Computed values

* triclinic CuMnO2 (P-1), +2% biaxial strain in the (001) plane: DFT-r2SCAN cell parameter a 2.936 Å, cell length b 3.193 Å, c lattice constant 5.836 Å, ρ_calc 5.288 g/cm^3, ⟨d_NN⟩ 1.855 Å, shortest Mn nearest-neighbour distance 1.937 Å [observed: CuMnO2 (triclinic distorted delafossite, C-1 setting, P-1): a = 5.575, b = 2.88, c = 5.893 Å (2 K, neutron powder diffraction, on the paper's own axes); unstrained CuMnO2 (crednerite, C2/m): density = 5.3 g/cm³]
* cubic Cs2InBiBr6 (Fm-3m): DFT-HSE06 computed energy band gap 1.35 eV
* cubic Cd3SbBr3 (Pm-3m): DFT-r2SCAN cell parameter a 5.843 Å, ρ_calc 5.815 g/cm^3, ⟨d_NN⟩ 2.922 Å
* tetragonal TaRh2Al5 (I4/mmm), at 6 GPa: vdW-DF3-opt1 average DOS within approximately ±0.2 eV of the Fermi level 0.166 states/eV per atom
* α-BeCl2: rev-vdW-DF2 CBM effective mass 0.64 m0
* Sc2S2Te (Immm), -1.5% biaxial strain in the (001) plane: GLLB-SC CBM effective mass 0.69 m0
* trigonal ordered Hf0.2Zr0.8SeTe (P3m1), +1.5% uniaxial strain along [1-100]: rev-vdW-DF2 average DOS within approximately ±0.4 eV of the Fermi level 0.290 states/eV per atom, energy relative to the unstrained structure 1.437 meV/atom, stress along the uniaxial loading direction (positive for tension) 1.137 GPa
* trigonal ordered In0.25Al0.75As0.5P0.5 (P3m1), -1.5% uniaxial strain along [11-20]: DFT-PBEsol computed E_g (direct) 1.558 eV
* orthorhombic ordered PbZnS1.5Te0.5 (Amm2), on the lattice of Pb2Cd2S3Te: SG4 CBM effective mass 0.62 m0
* rhombohedral Ga2In5As2Sb5 (R3m): PET-OMat-S (machine-learned potential) ΔE_f -0.14 eV/atom
* Ti3VN4 (Cmmm): rSCAN (remark: doubtful: it includes the strain energy of another functional's geometry) ΔE_f -1.81 eV/atom
* tetragonal Mn2FeGa3 (P4/mmm): PBEsol+DMFT max. long-lived d moment (PM state) 2.458 μ_B, maximum instantaneous local moment of a d shell 2.909 μ_B
* monoclinic Nb2Co7 (C2/m), at 5 GPa: DFT-PBEsol d_max from Nb to its first coordination shell 3.223 Å, dilatation ΔV/V -1.980 %
* trigonal PbGe3C2 (P3m1), -0.75% biaxial strain in the (11-20) plane: DFT-r2SCAN average volume per atom 17.7 Å^3/atom
* trigonal ordered Ga1.5Al1.5P2N (P3m1), -1.2% biaxial strain in the (11-20) plane: DFT-HSE06 computed E_g (direct) 0.633 eV, energy relative to the unstrained structure 3.609 meV/atom, mean in-plane stress (negative in compression) -2.890 GPa
* tetragonal Mo2Ni (I4/mcm): PET-OMat-S (machine-learned potential) C44 86.55 GPa, Poisson's ratio from the Hill-averaged bulk and shear moduli 0.357, longitudinal wave velocity of the polycrystalline aggregate 5.753 km/s, transverse acoustic velocity v_T in polycrystalline form 2.715 km/s, Debye temperature from elastic constants 376.2 K
* tetragonal ordered Ta1.75Nb0.25Au (I4mm): DFT-HSE06 average volume per atom 17.7 Å^3/atom
* trigonal Ti5Mo (P-3m1), on the lattice of V5Mo: DFT-PBEsol average DOS within approximately ±0.2 eV of the Fermi level 1.494 states/eV per atom, G_H 20.92 GPa, Hill Young's modulus E_H 61.00 GPa, C11 268.1 GPa, C12 238.6 GPa, C13 218.8 GPa
* orthorhombic ordered Mg0.5Hg0.5Te (Pmn21), -1.5% uniaxial strain along [010]: DFT-PBEsol CBM effective mass 0.07 m0
* monoclinic HfWO5 (Pm): WC hole effective mass (harmonic mean over directions) 2.316 m0
* monoclinic TaNbN (Cm), +0.75% biaxial strain in the (001) plane: DFT-r2SCAN d_max from Ta to its first coordination shell 2.166 Å, lattice strain Δd/d_0 of the (001) planes -0.608 %
* Mg2ZnHg4Te7 (R3m): DFT-HSE06 computed E_g (direct) 0.646 eV
* orthorhombic ordered Ge0.4Si0.6 (Imma): DFT-r2SCAN d_max from Si to its first coordination shell 2.400 Å
* RbAlS2 (Immm): DFT-HSE06 ΔE_f -1.41 eV/atom
* orthorhombic Nb5VRhNi (Pmm2): DFT-HSE06 computed energy band gap 0.00 eV
* Y5Ge3 (P63/mcm), at 6 GPa: rSCAN average DOS within approximately ±0.4 eV of the Fermi level 0.516 states/eV per atom
* tetragonal Sc2Rh4PbAl (P4/mmm): HSEsol average DOS within approximately ±0.2 eV of the Fermi level 0.242 states/eV per atom, G_H 91.02 GPa, Hill Young's modulus E_H 234.2 GPa, C11 292.5 GPa, C12 120.7 GPa, C13 139.3 GPa
* tetragonal Ti2PdRh5 (I4/mmm): DFT (LDA) average DOS within approximately ±0.2 eV of the Fermi level 0.832 states/eV per atom
* orthorhombic Y4P3Bi (Cmmm): optB86b-vdW average DOS within approximately ±0.2 eV of the Fermi level 0.127 states/eV per atom
* tetragonal Ba3LaTa4Ir4 (I4mm): SG4 ΔE_f -0.24 eV/atom
* CoNi4Au3 (Cmmm): HISS (remark: doubtful: the cell isn't fully relaxed) computed energy band gap 0.00 eV
* cubic Ba2AlNbO6 (Fm-3m): vdW-DF2 Poisson's ratio from the Hill-averaged bulk and shear moduli 0.259, longitudinal wave velocity of the polycrystalline aggregate 6.605 km/s, transverse acoustic velocity v_T in polycrystalline form 3.768 km/s, Debye temperature from elastic constants 522.8 K